First-principles data

Formula & Space group & Case & Functional & Remark & Result & expt. \\
\hline
Zr2CuSb3 & P-4m2 & - & r2SCAN & - & mean atomic volume 22.2 Å³ per atom & volume 22.51 Å³/atom (diffraction) \\
MnNi2 & I4_1/amd & - & r2SCAN & the magnetic order is undecided & magnetization M 1.63 μ_B/atom & - \\
Bi3SbTe6 & P2_1/m & (10-2) slab & r2SCAN & - & IP 5.13 eV & - \\
Ca11Si9As16 & P1 & - & HSE06 & - & mean atomic volume 23.6 Å³ per atom & - \\